Benchmark for Ba3BiO3Cl3 (Pnma)

### Volume
| source | value | notes |
|---|---|---|
| r²SCAN+rVV10 | 25.17 Å³/atom | calculated |
| experiment | 25.55 Å³/atom | diffraction |